Experimentally, Zr2Fe (I4/mcm) has a volume of 19.01 Å³/atom (diffraction). PBEsol predicts that C16 Zr2Fe has a V/N of 17.9 Å3/atom.
In the lab, KTaO3 (Pm-3m) shows a volume of 12.69 Å³/atom (298 K, diffraction). HSEsol predicts that cubic KTaO3 has a V/N of 12.4 Å3/atom.
When Ag2 O4 Se1 (Fddd) is measured, the volume is 14.60 Å³/atom (diffraction). r2SCAN+rVV10 predicts that Ag2 O4 Se1 (space group Fddd) has a V/N of 13.9 Å3/atom.
In the lab, Cu3Mo2O9 (Pnma) shows a volume of 13.74 Å³/atom (diffraction). r2SCAN gives cupromolybdite (Cu3Mo2O9) a V/N of 13.8 Å3/atom.
r2SCANh gives Ga1 Hg1 Sb1 Te1 (space group R3m) a V/N of 31.6 Å3/atom.
In experiments on Mo (Im-3m), the volume is 15.57 Å³/atom (diffraction). r2SCAN gives Mo (space group Im-3m) a V/N of 15.6 Å3/atom.
r2SCAN+U gives B16 Co7 O32 Pb1 (space group C2) a V/N of 8.3 Å3/atom.
PBEsol gives Ir1 O3 (space group R-3c) a V/N of 10.6 Å3/atom.
In experiments on Cs1 Cu1 S4 (P212121), the volume is 25.62 Å³/atom (diffraction). r2SCAN+rVV10 predicts that Cs1 Cu1 S4 (space group P2_12_12_1) has a V/N of 25.5 Å3/atom.
r2SCAN+rVV10 gives Bi4 In4 Pb1 (space group I4/m) a V/N of 29.2 Å3/atom.
When Ga2 O8 Si2 Sr1 (C2/c) is measured, the volume is 13.97 Å³/atom (diffraction). r2SCAN predicts that Ga2 O8 Si2 Sr1 (space group C2/c) has a V/N of 14.1 Å3/atom.
r2SCAN predicts that La2 O1 Y2 (space group P4/mmm) has a V/N of 26.9 Å3/atom.
Measurements on SiO2 (P3221) find a volume of 13.03 Å³/atom (diffraction). r2SCAN0 gives pure-silica zeolite A (SiO2) a V/N of 23.2 Å3/atom.
r2SCAN gives Th2Al (space group I4/mcm) a V/N of 28.2 Å3/atom.
r2SCAN predicts that Mn1 O8 Sr6 (space group Fm-3m) has a V/N of 16.6 Å3/atom.
r2SCAN+rVV10 predicts that Au1 Ti6 Zn1 (space group Pm-3) has a V/N of 16.1 Å3/atom.